Calculated properties

4H-silicon carbide, -3.6% biaxial strain in the (0001) plane, other dimensions held | HSE06 | calculated band gap: 3.0 eV; vs experimental value: unstrained SiC (4H, P63mc): band gap = 3.3 eV (indirect)
tetragonal Ti6In2O [P4/mmm] | MS-B86bl | calculated band gap: 0.0 eV
Cd4TeSe3 [P-43m] | LDA | calculated band gap: 0.4 eV
Sc6NiPd2Zn3 [Cmmm] | LDA (VWN) | calculated band gap: 0.0 eV
zinc-blende Si0.5Ge0.5, at 4.5 GPa | HSE06 | calculated band gap: 1.1 eV; vs experimental value: Si0.5Ge0.5 (alloy, amorphous): optical gap = 1.43 eV (film, hydrogenated a-Si,Ge:H, about 50 at.% Ge, magnetron sputtered, Tauc plot)
cubic Mo6AlGe [Pm-3] | PBEsol | calculated band gap: 0.0 eV
tetragonal Na2ZnSiTe4 [I-4] | r2SCAN | calculated band gap: 2.0 eV
Mg2HgZn3O6 [P3m1] | PBEsol | calculated band gap: 0.0 eV
Be2F3I [Cm] | vdW-DF3-opt1 | calculated band gap: 4.7 eV
AcCuF6 [C2/m], at 5 GPa | HSE06 | calculated band gap: 4.0 eV
tetragonal silver indium telluride [I-42m], -1% biaxial strain in the (110) plane | HSE06 | calculated band gap: 1.7 eV; vs experimental value: unstrained AgInTe2 (I-42d): band gap = 1.04 eV
trigonal ordered In0.25Al0.75Sb0.25As0.75 [P3m1], -3% biaxial strain in the (10-10) plane | HSE06 | calculated band gap: 0.9 eV
trigonal ZrSiC2 [P3m1], at 10 GPa | HSE06 | calculated band gap: 1.3 eV
CsScS2 [P63/mmc], -4.5% uniaxial strain along [1-100], other dimensions held | HSE06 | calculated band gap: 2.4 eV
rock-salt magnesium selenide, -3% biaxial strain in the (001) plane, other dimensions held | GW (G0W0 from LDA) | calculated band gap: 2.7 eV; vs experimental value: unstrained MgSe (zinc blende, F-43m): band gap = 4.05 eV (300 K)
K2NaAg3Sb2 [R-3m] | DD-RSH-CAM | calculated band gap: 1.6 eV